| Formula | Space group | System | Functional | Result | experiment |
|---|---|---|---|---|---|
| In3Al3As2Sb4 | Cm | +2.25% [001] uniaxial strain | PBE | first-shell Al bond distance (max.) 2.806 Å; average transverse strain -0.603 % | - |
| Hf3Zr4N7 | C2/m | - | PET-OMat-S (machine-learned potential) | GH 131.7 GPa; VRH Young's modulus 334.6 GPa; Poisson's ratio (Hill) 0.271; isotropic aggregate VP 6.494 km/s; speed of sound (shear waves, polycrystal) 3.642 km/s; elastic Debye temperature θD 528.2 K | - |
| SiO2 | Pna2_1 | +3.6% axial strain along [001] at fixed cross-section | HSE06 | calculated Eg 7.34 eV | unstrained SiO2 (phase not stated): band gap = 9.0 eV (indirect) |
| GeSi13 | R3m | - | PBE | cell length a 3.880 Å; c lattice constant 66.48 Å; volumetric mass density 2.515 g/cm^3; nearest-neighbor distance averaged over all atoms 2.369 Å; minimum distance from Si to its nearest neighbors 2.362 Å; first-shell Si bond distance (max.) 2.423 Å | - |
| PdSi | F-43m | - | PW91 | formation enthalpy 0.02 eV/atom | PdSi (Pnma): formation enthalpy = -57.8 kJ/mol |
| cubic perovskite BaZrO3 | - | - | PET-OMat-S (machine-learned potential) | GH 91.49 GPa; VRH Young's modulus 227.6 GPa; elastic tensor component C11 284.5 GPa; elastic tensor component C12 79.57 GPa; elastic tensor component C44 84.83 GPa; Poisson's ratio (Hill) 0.243 | shear modulus = 103 GPa (cubic perovskite), Young's modulus = 240.5 GPa (polycrystal, 96% dense, 298 K), Poisson's ratio = 0.237 (polycrystal, 96% dense, 298 K) |
| cubic perovskite BaMoO3 | Pm-3m | - | PW91+U | volume per atom 13.5 Å³/atom | - |
| HfTiGeSi3 | C2 | - | PBE | average DOS within approximately ±0.2 eV of the Fermi level 0.343 states/eV per atom | - |
| InBN2 | R-3m | - | PET-MAD-S 1.6 (machine-learned potential) | lowest q = 0 optical phonon frequency ν_opt (minus sign if imaginary) -549.2 1/cm | - |
| MoSiC2 | P3m1 | - | PBE | formation enthalpy 0.18 eV/atom | - |
| Ag2TaNbO6 | C2 | - | PBEsol | effective mass of electrons 0.74 m_0 | - |
| AuBr | P4_2/ncm | - | PBE0 | calculated lowest direct bandgap 2.993 eV | - |